Calculated properties

Q: What does PBE+D3(BJ) give for tetragonal germanium disulfide (I-42d) ((110) biaxial strain, ε = -1%)?
A: The volume is 23 Å3/atom.
Experimentally, unstrained GeS2 (I-42d) has a volume of 22.88 Å³/atom (diffraction).

Task: estimate the GGA-PBE result for cubic iridium (Ir) (Im-3m) (remark: doubtful).
Answer: net magnetization 0.5 Bohr magnetons per atom

Task: estimate the GGA-PBEsol result for 2H-barium manganite (P63/mmc) ((10-10) biaxial strain, ε = -2%) (remark: not the ground state).
Answer: net magnetization 0.5 Bohr magnetons per atom

Task: estimate the AM05 result for monoclinic Hf5N5O2 (C2/m).
Answer: formation energy -2.3 eV/atom

Q: What does r²SCAN give for monoclinic WTi3Si2Ge2 (Pm)?
A: The formation energy is -0.3 eV/atom.

Q: What does GGA-PBEsol give for ferberite (iron tungstate) (P2/c) (uniaxial strain ε = +1% along [001])?
A: The mean density of states in a window of roughly ±0.4 eV centred on EF is 0.473 states/eV per atom, the spin polarization near EF is -99.60 %, the largest atomic spin magnetic moment is 3.545 Bohr magnetons, the E_strain is 0.691 meV per atom and the σ (uniaxial, tension positive) is 2.109 GPa.
Measurements on unstrained FeWO4 (P2/c) find an ordered moment of 4.75 μB (for Fe, 30 K, neutron powder diffraction).

Task: estimate the GGA-PBE result for SnGeSi (Pmm2).
Answer: mean density of states in a window of roughly ±0.4 eV centred on EF 0.091 states/eV per atom

Q: What does PET-OMat-S (machine-learned potential) give for Ga2AsSb (P3m1)?
A: The lowest optical phonon frequency at Γ (imaginary shown as negative) is 45.05 1/cm.